[PET-OMat-S (machine-learned potential)] monoclinic intermetallic Zr5Mo (C2/m), -1.2% biaxial strain in the (001) plane: E(ε) − E(0) = 2.282 meV/atom, ⟨σ∥⟩ (tension positive) = -1.421 GPa
[DD-r2SCANH] monoclinic SbNO (Cc): calculated smallest direct gap = 4.111 eV
[DFT (PBEsol)] Pt2AsTe (P-6m2): formation energy = -0.19 eV/atom
[r2SCAN+rVV10] trigonal ordered Zr0.5Hf0.5S1.5Te0.5 (P3m1), +1% biaxial strain in the (0001) plane, other dimensions held: mean nearest-neighbour (NN) spacing = 2.618 angstrom, shortest bond length from Zr to its first coordination sphere = 2.542 angstrom, maximum first-shell bond length around zirconium = 2.542 angstrom
[rVV10] trigonal HfZrPtSe6 (hafnium zirconium platinum selenide) (P3m1) (remark: without LO-TO splitting): highest Γ-point phonon frequency = 246 1/cm
[r2SCAN+D3(BJ)] orthorhombic GeAsSe (Pnna), +0.75% uniaxial strain along [010]: length of lattice vector a = 5.061 angstrom, b = 10.26 angstrom, lattice constant c = 11.90 angstrom, crystal density = 4.868 g cm⁻³, mean nearest-neighbour (NN) spacing = 2.393 angstrom, shortest bond length from As to its first coordination sphere = 2.457 angstrom; vs experimental value: GeAsSe (Pnna): a = 5.062, b = 10.117, c = 11.687 Å (diffraction, on the paper's own axes); unstrained GeAsSe (Pnna): density 5.03 g/cm³ (X-ray density, X-ray diffraction)
[DFT (r2SCAN)] hexagonal Ti4InMgC2 (titanium indium magnesium carbide) (P-6m2): resistivity ρ at 300 K = 17.7 micro-ohm cm
[optB88-vdW] tetragonal Pt5AlGe (platinum aluminum germanide) (P4/mmm): density of states N(E) averaged over approximately EF ± 0.2 eV = 0.475 states/eV per atom
[DFT (r2SCAN)] trigonal ordered Sn0.25Ge1.75C (P3m1), +1% uniaxial strain along [11-20], other dimensions held: density of states N(E) averaged over approximately EF ± 0.4 eV = 0.137 states/eV per atom, E(ε) − E(0) = 0.942 meV/atom, stress along the uniaxial loading direction (positive for tension) = 1.957 GPa
[SevenNet-0 (machine-learned potential)] ZrPdNiGa (F-43m): volume = 15.7 Å³ per atom
[B1WC] tetragonal SrCu2O2 (strontium copper oxide) (I41/amd), +2% uniaxial strain along [001], other dimensions held: calculated smallest direct gap = 3.113 eV; vs experimental value: SrCu2O2 (I41/amd): band gap 3.2 eV (p-type)
[modified Tersoff (force field)] cubic Si (Ia-3), at 8 GPa (remark: without LO-TO splitting): highest Γ-point phonon frequency = 587 1/cm; vs experimental value: Si (Fd-3m) at ambient pressure: highest zone-centre phonon 520 cm⁻¹ (Raman scattering)